Ba2N [R-3m] (-2.4% (0001) biaxial strain) was studied in DFT-PBEsol, where its atomic volume equals 32.0 Å^3/atom. Measurements on unstrained Ba2N (R-3m) find a volume of 35.03 Å³/atom (293 K, diffraction). GaBAs2 [P-4m2] (-1.2% (001) biaxial strain) was studied in DFT-PBEsol, where its atomic volume equals 17.5 Å^3/atom. Within DFT-PBEsol, rock-salt NbC [Fm-3m] (+1.2% uniaxial strain along [110]) is found to have an atomic volume of 11.1 Å^3/atom. When unstrained NbC (Fm-3m) is measured, the volume is 11.16 Å³/atom (diffraction). Within GFN1-xTB (tight binding), graphite (C) [P63/mmc] is found to have an atomic volume of 8.5 Å^3/atom. In the lab, C (P63/mmc) shows a volume of 8.82 Å³/atom (diffraction). Within PET-OMAD-S (machine-learned potential), rock-salt HfN (-1.2% (110) biaxial strain) is found to have an atomic volume of 11.2 Å^3/atom. In experiments on unstrained HfN (Fm-3m), the volume is 11.53 Å³/atom (diffraction). InTiN2 [P4/mmm] (1:1 superlattice) was studied in DFT-PBEsol, where its atomic volume equals 11.1 Å^3/atom. cubic Sr2Si was studied in DFT-PBE, where its atomic volume equals 37.2 Å^3/atom. In the lab, Sr2Si (Pnma) shows a volume of 33.35 Å³/atom (diffraction). Within DFT (LDA), ordered Ga0.5Al0.5P [P3m1] is found to have an atomic volume of 20.1 Å^3/atom. α-GeTe [R3m] (at 3 GPa) was studied in SCAN, where its atomic volume equals 24.9 Å^3/atom. Measurements on GeTe (Fm-3m) at ambient pressure find a volume of 26.81 Å³/atom (diffraction). Within DFT (r2SCAN), HfScN2 [P4/mmm] (1 + 1 superlattice) is found to have an atomic volume of 11.4 Å^3/atom. La4PTe3 [Pm-3m] was studied in PET-OMAD-S (machine-learned potential), where its atomic volume equals 31.2 Å^3/atom. NbTiCN [I41md] was studied in DFT-PBEsol, where its atomic volume equals 10.2 Å^3/atom. Within DFT-PBEsol, rock-salt TiN (at p = 1.5 GPa) is found to have an atomic volume of 9.2 Å^3/atom. When TiN (Fm-3m) at ambient pressure is measured, the volume is 9.51 Å³/atom (diffraction). HfTa3C4 [P4/mmm] was studied in DFT-PBEsol, where its atomic volume equals 11.2 Å^3/atom. PtRb2C2 [P-3m1] was studied in DFT-PBE, where its atomic volume equals 27.1 Å^3/atom. When it is measured, the volume is 26.08 Å³/atom (diffraction). gamma-CuBr [F-43m] was studied in DFT (r2SCAN), where its atomic volume equals 22.6 Å^3/atom. Measurements on CuBr (F-43m) find a volume of 23.09 Å³/atom (diffraction). Pt [Fm-3m] (-3% biaxial strain in the (001) plane) was studied in DFT-PBE, where its atomic volume equals 15.3 Å^3/atom. In experiments on unstrained Pt (Fm-3m), the volume is 15.09 Å³/atom (diffraction). Within PET-OMAD-S (machine-learned potential), HfZrC2 [I41/amd] is found to have an atomic volume of 12.5 Å^3/atom. Within PBE+D4, Mg3Sb2 [P-3m1] (at 3 GPa) is found to have an atomic volume of 24.8 Å^3/atom. As measured, Mg3Sb2 (P-3m1) at ambient pressure has a volume of 26.18 Å³/atom (diffraction). BaAlGeH [P3m1] was studied in DFT-PBE, where its atomic volume equals 21.7 Å^3/atom. Measurements on BaAlGeH (P3m1) find a volume of 21.32 Å³/atom (300 K, diffraction). Within DFT-PBE, gamma-MoC [P-6m2] is found to have an atomic volume of 10.4 Å^3/atom. CdSrGe [P-6m2] was studied in DFT-PBEsol, where its atomic volume equals 27.0 Å^3/atom. NaNbO3 [R3c] was studied in PET-OMAD-S (machine-learned potential), where its atomic volume equals 12.0 Å^3/atom. Experimentally, it has a volume of 11.93 Å³/atom (84 K, diffraction). Na2AuSn [F-43m] was studied in DFT (r2SCAN), where its atomic volume equals 21.3 Å^3/atom. body-centered cubic Na was studied in MACE-MPA-0 (machine-learned potential), where its atomic volume equals 36.6 Å^3/atom. Experimentally, it has a volume of 37.98 Å³/atom (78 K, diffraction). Within DFT (r2SCAN), AgLa [Pm-3m] is found to have an atomic volume of 27.8 Å^3/atom. In experiments on it, the volume is 26.58 Å³/atom (diffraction). Within MACE-MPA-0 (machine-learned potential), zinc-blende BeSe [F-43m] (+2.4% strain applied along the [110] axis) is found to have an atomic volume of 18.0 Å^3/atom. Within DFT-PBEsol, MoP [P-6m2] is found to have an atomic volume of 14.2 Å^3/atom. Experimentally, it has a volume of 14.35 Å³/atom (diffraction). CsCl-type IrY was studied in DFT-PBEsol, where its atomic volume equals 19.4 Å^3/atom. Experiment gives it a volume of 19.65 Å³/atom (diffraction). A15 V3Ge was studied in DFT (LDA), where its atomic volume equals 12.7 Å^3/atom. Experiment gives it a volume of 13.61 Å³/atom (diffraction). ScPd [Pm-3m] was studied in PET-OMAD-S (machine-learned potential), where its atomic volume equals 17.4 Å^3/atom. Measurements on it find a volume of 17.69 Å³/atom (diffraction). NbO [Pm-3m] was studied in DFT (r2SCAN), where its atomic volume equals 12.5 Å^3/atom. Experiment gives it a volume of 12.44 Å³/atom (diffraction).